| compound | space group | system | theory | result | experimental value |
|---|---|---|---|---|---|
| B33 HfPt | - | - | r2SCAN meta-GGA | shear modulus μ 62 GPa; modulus of elasticity 169 GPa | - |
| β-cadmium diphosphide | P43212, tetragonal | Ni interstitial (Ni_i) | r2SCAN meta-GGA | volume occupied by a single inserted Ni atom 19.9 Å³; Δμ_tot of the cell upon incorporation of a single Ni atom 0.00 μ_B | - |
| SrPdGa2(112) surface | Cmcm, orthorhombic | - | r2SCAN meta-GGA | surface energy 0.86 J m⁻² | - |
| Zr26SnO54 | R-3m, rhombohedral | - | r2SCAN meta-GGA | reaction energy for sulfidation by H2S 0.26 eV per H₂S | - |
| Tb3Co2Ge4(001) surface | C2/m, monoclinic | - | r2SCAN meta-GGA | surface energy 1.20 J m⁻² | - |
| Nd3Cu4Sn4 | Immm | - | r2SCAN meta-GGA | ρ 8.05 g/cm3; signed distance to the hull of all other phases (positive above) -20 meV atom⁻¹; DOS at the Fermi level 0.21 per eV per atom | - |
| NaBiF6 | R-3 | - | r2SCAN+rVV10 | ΔH_f -2.37 eV atom⁻¹ | - |
| Hg8Cd7SnO16 | C2/m, monoclinic | - | HSE06 hybrid DFT | magnetization M 0.00 μB/atom | - |
| NbNiB2 | Pnma | (210) surface, no spin | r2SCAN meta-GGA | work function 4.66 eV | - |
| cubic perovskite SRO | - | - | r2SCAN meta-GGA | shear modulus μ 95 GPa; modulus of elasticity 244 GPa | SrRuO3 (Pnma): shear modulus 60.1 GPa (sound velocities), Young's modulus 161 GPa (sound velocities) |
| ScZrN2 | R-3m, rhombohedral | - | r2SCAN meta-GGA | ρ 5.82 g/cm3; signed distance to the hull of all other phases (positive above) 11 meV atom⁻¹; E_coh per atom 6.92 eV atom⁻¹; DOS at the Fermi level 0.24 per eV per atom | - |
| BaYCuFeO5 | P4mm, tetragonal | - | r2SCAN meta-GGA | ΔH_f -2.44 eV atom⁻¹ | - |
| Ba7In3O2(010) surface | Cmmm, orthorhombic | - | r2SCAN meta-GGA | work function 2.51 eV | - |
| Re2Al | I4/mmm | - | DFT (PBEsol) | calculated VBM–CBM gap 0.00 eV | - |
| weberite-type La3TaO7 | Cmcm | interstitial Si | r2SCAN, against HSE06's band edges | donor ionization energy 0.44 eV; distance of the deepest charge transition level from the closer band edge 0.93 eV | - |
| CeRuB2 | Pnma, orthorhombic | - | r2SCAN meta-GGA | bulk modulus K 190 GPa | - |
| Zn8Ti7TcN16 | P1, triclinic | - | r2SCAN meta-GGA | ρ 5.10 g/cm3; signed distance to the hull of all other phases (positive above) 45 meV atom⁻¹; E_coh per atom 4.88 eV atom⁻¹ | - |
| KRh2As2 | I4/mmm | - | r2SCAN meta-GGA | bulk modulus K 53 GPa | - |
| Ca5Pb2GaBr16 | Cm | - | HSEsol | maximum local magnetic moment 0.32 μ_B; volume magnetization μ_0M 0.00 T; E(lowest non-FM order) − E(FM) -39 meV per magnetic atom | - |
| MgCrN2 | R-3m, rhombohedral | neutral N-site vacancy (V_N), N-rich | r2SCAN+rVV10 | ΔE_f 0.95 eV | - |
| Hf3BN2(010) surface | Cmcm, orthorhombic | slab: large | RPBE | DFT-RPBE adsorption energy E_ads of H -0.186 eV | - |
| B2 MgAg | Pm-3m | (210) surface | r2SCAN meta-GGA | work function 3.88 eV | - |
| Sr16Mn7ZrMo8O48 | P-1 | - | r2SCAN+U | maximum local magnetic moment 4.18 μ_B; volume magnetization μ_0M 0.08 T; E(lowest non-FM order) − E(FM) -21 meV per magnetic atom | - |
| Sc3Hf2N4 | C2/m | - | r2SCAN meta-GGA | ΔH_f -1.88 eV atom⁻¹ | - |
| SrPd4Au8 | I4/mmm, tetragonal | - | r2SCAN meta-GGA | bulk modulus K 128 GPa | - |
| Cd4ZnSe5 | R3m | - | HSE06 hybrid DFT | calculated E_g^dir 1.52 eV; calculated SOC-corrected band gap 1.38 eV; ρ 5.43 g/cm3; signed distance to the hull of all other phases (positive above) 16 meV atom⁻¹ | - |
| LaSn5 | Immm | - | r2SCAN+rVV10 | ΔH_f -0.39 eV atom⁻¹ | - |
| HfTi5C5 | C2/m | - | DFT (PBEsol) | magnetization M 0.00 μB/atom | - |
| K4ZrSe4(110) surface | P42/nmc, tetragonal | - | band alignment in G0W0 (on r2SCAN's bands) | E_vac − E_VBM at the G0W0 level 5.79 eV; electron affinity χ at the G_0W_0 level 1.17 eV | - |
| Nb5Mo | P4/mmm, tetragonal | - | r2SCAN meta-GGA | ΔH_f -0.04 eV atom⁻¹ | - |
| TlY3N2(10-12) surface | P63/mmc, hexagonal | - | r2SCAN meta-GGA | work function 3.00 eV | - |
| Sc6ZnTe2 | P-62m, hexagonal | - | r2SCAN+rVV10 | ρ 4.94 g/cm3; signed distance to the hull of all other phases (positive above) 9 meV atom⁻¹; E_coh per atom 4.27 eV atom⁻¹; DOS at the Fermi level 0.97 per eV per atom | - |